Computed values

crystal & space group & system & functional & remark & result & experiment \\
\hline
GePZr$_{3}$ & P1, #1 & ordered, space group Cm, 38% unlike pairs & PBEsol & - & average DOS within approximately ±0.4 eV of the Fermi level 0.552 states/eV per atom; energy relative to the Cmcm ordering 105.0 meV/atom & - \\
RaAs2O6 & P-31m & - & PET-MAD-S 1.6 (machine-learned potential) & - & K$_{0}$ 107 GPa & - \\
Ba$_{2}$Bi$_{2}$O$_{5}$ & P2$_{1}$/c, #14 & - & SCAN & - & theoretical minimum direct band gap 2.198 eV & - \\
moncheite (PtTe$_{2}$) & - & - & HSE12s & - & theoretical energy gap 0.00 eV & PtTe2 (1T monolayer, P-3m1): band gap 0.51 eV (monolayer, film, scanning tunneling spectroscopy) \\
GeInNbTa & P$\bar{3}$m1, #164 & - & PBEsol & - & cell volume per atom 18.9 Å3/atom & - \\
C$_{4}$H$_{6}$Cl$_{10}$Si$_{4}$ & P$\bar{1}$, #2 & - & r2SCAN+D3(BJ) & doubtful: the cell isn't fully relaxed & cell volume per atom 18.7 Å3/atom & volume 18.94 Å³/atom (293 K, diffraction) \\
BiGaIn$_{6}$ & P4/mmm, #123 & biaxial ε$_{∥}$ = -1.5%, (100) plane & MACE-MPA-0 (machine-learned potential) & - & energy difference ΔE with respect to the unstrained lattice 0.110 meV/atom; half-trace of the in-plane stress tensor (compression negative) -0.061 GPa & - \\
MnGa2S2Se2 & P1 & - & HSE06 & - & formation energy -0.88 eV atom⁻¹ & - \\